GGA-PBEsol gives RuCoPtAl in F-43m a lattice constant a of 5.971 Å, a density of 11.92 g/cm³ and a mean distance to the nearest neighbour of 2.585 Å.
LDA gives SnGeTe3 in P-31m a density of states within about 0.2 eV of the Fermi level of 0.398 states/eV per atom.
r²SCAN predicts that MgCd2Te3 in Cm (on the lattice of MgZn2Te3) has a bulk modulus of 70 GPa.
r²SCAN predicts that RuRh4Ni in Amm2 (remark: doubtful: it includes the strain energy of another functional's geometry) has an energy of formation of 0.1 eV per atom.
MACE-MPA-0 (machine-learned potential) gives Ge7Si2C3 in Cm a bulk modulus of 135 GPa.
HSE predicts that Cu4Zn2SiGeS8 in C2 (+1% uniaxial strain along [010]) has a computed band gap of 2.3 eV.
rev-vdW-DF2 gives W3S2Se4 in P3m1 (+1.5% uniaxial strain along [11-20], other dimensions held) a mean electron mass of 0.43 electron masses.
MACE-MPA-0+D3(BJ) (machine-learned potential) gives C2N2O6Se2 in C2/c (remark: doubtful: it relaxed to a cell whose proportions differ from the given one's by over 8%; without LO-TO splitting) a top optical phonon of 1449 cm⁻¹.
v2-sregTM predicts that Bi2Sb2STe5 in R3m (+1% uniaxial strain along [11-20]) has a computed smallest direct gap of 0.538 eV.
r2SCAN+rVV10 predicts that a 2D sheet of ordered TiSe0.75Te1.25 (remark: doubtful) has a work function of 5.0 eV.
HSE gives TaPb2 in P6222 a computed band gap of 0.0 eV.
MACE-MPA-0 (machine-learned potential) predicts that VGa2 in Fddd has an energy of formation of -0.1 eV per atom.
r²SCAN gives copper zinc silicon sulfide in Pmn2_1 (+3% uniaxial strain along [010]) a volume of 18 Å³ per atom. When unstrained Cu2ZnSiS4 (Pmn21) is measured, the volume is 18.26 Å³/atom (296 K, diffraction).
GGA-PBEsol gives Zr10NbW in P-1 a density of states within about 0.4 eV of the Fermi level of 1.418 states/eV per atom, a shear modulus (Hill average) of 31.93 GPa, a Young's modulus (Hill average) of 86.64 GPa, a Poisson's ratio (Hill average) of 0.357, a longitudinal speed of sound in a polycrystal of 4.286 km/s and a transverse speed of sound in a polycrystal of 2.023 km/s.
CAM-B3LYP predicts that Mg2MoInO6 in R3 (+1% biaxial strain in the (0001) plane) has a net moment of 0.1 μB per atom.
GGA-PBEsol predicts that LaGaB2O6 in R-3 (remark: without LO-TO splitting) has a top optical phonon of 1219 cm⁻¹.